Formula, Symmetry, Case, Theory, Remark, Result, measured
tetragonal ordered Zr0.5Ti0.5O2, P-421m, -, GGA-PBEsol, doubtful, electron effective mass 3.44 m₀, -
ZrCrN2, P-3m1, -, GGA-PBEsol, not the ground state, net magnetic moment μ 0.58 Bohr magnetons per atom, -
monoclinic SnGeSi, Cm, +2.4% biaxial strain in the (100) plane, GFN1-xTB (tight binding), -, strain energy per atom 8.126 meV atom⁻¹; average in-plane stress (σxx + σyy)/2 (tensile > 0) 2.080 GPa, -
TmCoSn, Pnma, -, GGA-PBE, -, a-axis length 7.146 Å; b-axis lattice constant 4.557 Å; lattice parameter c 7.306 Å, -
orthorhombic TaW2, Fmmm, +1.5% biaxial strain in the (001) plane, r2SCAN meta-GGA, -, atomic volume 16.7 Å³/atom, -
tetragonal Fe3PtNi2, P4/mmm, -, PET-OMat-S (machine-learned potential), -, atomic volume 12.2 Å³/atom, -
rock-salt AgBr, -, -1% biaxial strain in the (111) plane, GGA-PBEsol, without LO-TO splitting, maximum zone-center phonon frequency (no LO-TO splitting) 93 cm^-1, "unstrained AgBr (Fm-3m): highest zone-centre phonon 79 cm⁻¹ (290 K, far-infrared reflection)"
rhombohedral ordered Ba0.25Sr0.75F2, R-3m, -1% biaxial strain in the (0001) plane, WC, -, electron effective mass 0.49 m₀, -
rhombohedral ordered Ge0.5Si5.5C, R3m, -, GGA-PBEsol, -, calculated energy gap 0.00 eV, -
trigonal TaGeSi, P3212, +1% biaxial strain in the (11-20) plane, GGA-PBE, -, density of electronic states g(E) within roughly 0.2 eV on either side of the Fermi level 0.393 states/eV per atom; strain energy per atom 3.884 meV atom⁻¹; average in-plane stress (σxx + σyy)/2 (tensile > 0) 3.876 GPa, -
monoclinic PdCrO2, C2/m, +1.5% biaxial strain in the (001) plane, GGA-PBE, -, a-axis length 5.076 Å; b-axis lattice constant 3.021 Å; lattice parameter c 6.278 Å; ρ_calc 6.804 g/cm3; average nearest-neighbor distance 1.998 Å; distance from palladium to the closest atom in its first coordination shell 2.025 Å, -
Lu3ScAg4, Im-3m, on the lattice of ScCd3Ag4, DFT-LDA, -, Fermi-level density of states 0.601 states/eV per atom, -